First-principles data

With PET-OMat-S+D3(BJ) (machine-learned potential), we obtain for CO2 [R-3m] (at p = 1.5 GPa) a volume of 13.3 Å3/atom. As measured, CO2 (Pa-3) at ambient pressure has a volume of 14.82 Å³/atom (150 K, diffraction).

With HSE, we obtain for NaCl-type BaO a calculated direct band gap of 3.326 eV. When it is measured, the smallest direct gap is 3.98 eV (NaCl type, single crystal, 2 K, direct gap at X point).

With LDA+U, we obtain for C4MnNTe5 [C2/c] a magnetic moment per atom of 0.16 μB per atom.

With HSE, we obtain for Cs5AuO2Te [P4/mmm] (under uniaxial strain of +1.5% in the [001] direction, other dimensions fixed) a calculated electronic band gap of 2.16 eV.

Calculations on Be2Zn3Se5 [R3m] with r²SCAN yield a volume of 20.5 Å3/atom.

Calculations on PbCrS2 [P4/nmm] with PET-OMat-S (machine-learned potential) (remark: without LO-TO splitting) yield a highest-frequency Γ mode without LO–TO splitting of 363 cm⁻¹.

Calculations on Cr3Cu7 [C2/m] with HSE (remark: not the ground state) yield a calculated electronic band gap of 0.00 eV.

With r²SCAN, we obtain for Ta2Co9Ni [P4/mmm] a volume of 11.6 Å3/atom.

With r²SCAN, we obtain for R-phase NiTi [P-3] (under biaxial strain of +1% in the (0001) plane) an ε_⊥ (normal to the (0001) plane) of -1.395 %.

Calculations on Mg2ZrPbO6 [R3] with AM05 yield a volume of 12.0 Å3/atom.

Calculations on Mn4AlC2As [P-6m2] (spins ferromagnetic) with HSE03 yield a magnetic moment per atom of 1.53 μB per atom.

With HSE06+D3(BJ), we obtain for C18H12N2O2 [C2] (at 4 GPa) a calculated electronic band gap of 3.51 eV.

With MACE-MPA-0 (machine-learned potential), we obtain for Sc3TiC2 [P63/mmc] (at 6 GPa) a volume of 15.7 Å3/atom.

With RPA@r2SCAN, we obtain for ZrGe [F-43m] a heat of formation of 0.28 eV atom⁻¹.

Calculations on C3H5N9 [P-1] with HISS yield a calculated electronic band gap of 5.18 eV.

With HSE, we obtain for Pb2MgSe3 [Immm] a calculated direct band gap of 1.643 eV and a direction-averaged hole mass m_h (harmonic mean) of 0.208 m_0.